First-principles data

triclinic K4Na5Rh2O9 (space group P-1) was studied in r²SCAN, where its V/N equals 15 Å³ per atom.
TiCr2H6 (space group I4/mmm) (no spin) was studied in r²SCAN, where its V/N equals 6 Å³ per atom.
monoclinic Li5Fe2Cr3O10 (space group C2/m) was studied in GGA-PBE, where its V/N equals 9 Å³ per atom.
KRa2IO6 (space group C2/m) was studied in r²SCAN, where its V/N equals 17 Å³ per atom.
When PdF2 (P42/mnm) is measured, the volume is 13.87 Å³/atom (diffraction). trigonal PdF2 (space group P-31m) was studied in r²SCAN, where its V/N equals 14 Å³ per atom.
orthorhombic V3Ir11 (space group Cmmm) was studied in GGA-PBE, where its V/N equals 14 Å³ per atom.
tetragonal Ti3Fe3C (space group P4/nmm) was studied in r²SCAN, where its V/N equals 12 Å³ per atom.
FeVF8 (space group C2/m) was studied in r²SCAN+rVV10, where its V/N equals 14 Å³ per atom.
Within r²SCAN+rVV10, CsAuBr3 (space group I4/mcm) is found to have a V/N of 33 Å³ per atom.
Within GGA-PBE, hexagonal CaRu6B4 (space group P-6m2) is found to have a V/N of 12 Å³ per atom.
Within r²SCAN, KNaTa2O6 (space group R-3) is found to have a V/N of 14 Å³ per atom.
As measured, Er(OH)3 (P63/m) has a volume of 8.50 Å³/atom (diffraction). Within r²SCAN, hexagonal Er(OH)3 (space group P63/m) is found to have a V/N of 8 Å³ per atom.